formula  symmetry  functional  formation energy [eV/atom]  experimental value
Al2Si2O7  P-1, no. 2  r2SCAN  -3.12  Al2Si2O7 (metakaolinite): formation enthalpy -792.7 kcal/mol, or -3.125 eV/atom (298 K)
chalcopyrite zinc tin antimonide  -  r2SCAN+rVV10  -0.08  -
PbIn4Te3  I4/mcm, no. 140  r2SCAN+rVV10  -0.27  -
TaF3  Immm  r2SCAN+rVV10  -2.85  -
half-Heusler TaCoSb  -  r2SCAN  -0.08  -
bismuth chromite (BiCrO3)  C2/c, no. 15  r2SCAN+U  -1.85  -
Cs2VO3  Cmcm, no. 63  r2SCAN+U  -2.21  -
beryllium tungstate (BeWO4)  I4_1/amd, no. 141  r2SCAN  -2.44  -
Sc4Rh3Ir  Im-3m  r2SCAN  -1.09  -
Ca2YN2  R-3m, no. 166  r2SCAN+rVV10  -1.36  -
AgCdAlTeSe2  C222_1, no. 20  r2SCAN  -0.64  -
Ni4Ta2O9  P-3c1, no. 165  r2SCAN+U  -2.15  -
CaGeAs2  I-42d, no. 122  r2SCAN+rVV10  -0.60  -
Rb2SnCl2F2  Pnma, no. 62  r2SCAN+rVV10  -2.35  -
BaS8  C2/c, no. 15  r2SCAN  -0.52  -
α-magnesium silver antimonide  -  r2SCAN  -0.26  -
CdF2  P42/mnm  r2SCAN  -2.45  CdF2 (Fm-3m): formation enthalpy -700 kJ/mol (298 K, thermochemical tables)
Ti5Be2B8  Cmmm, no. 65  r2SCAN  -0.90  -
RuAl2  I4/mmm, no. 139  r2SCAN  -0.75  -
BeB2S4  P4_2/m, no. 84  r2SCAN  -0.56  -
HfVMo  Imma, no. 74  r2SCAN  -0.14  -
Mg3In3As3Se2S  Pmm2, no. 25  HSE06  -0.86  -
CuAlSiO4  R3, no. 146  r2SCAN+U  -2.63  -
La2SnH  P4/nmm  LDA  -0.76  -
CuAu2O4  I41/a  HSE06  -0.13  -
Pb2Al2O5  Pbcn, no. 60  HSE06  -2.19  -
Li2Y2MgHfZr2N7  R3m, no. 160  r2SCAN  -1.65  -
Ti2CuZn  Fm-3m, no. 225  r2SCAN  -0.14  -
ZnNi4O5  C2/m  r2SCAN+U  -1.30  -
ordered Mg0.75Cd0.25Te  P-43m, no. 215  r2SCAN+rVV10  -0.90  -
GeNb2N4  P41212  r2SCAN  -0.79  -
ordered BiSbTe0.5Se2.5S  Cm, no. 8  r2SCAN+rVV10  -0.28  -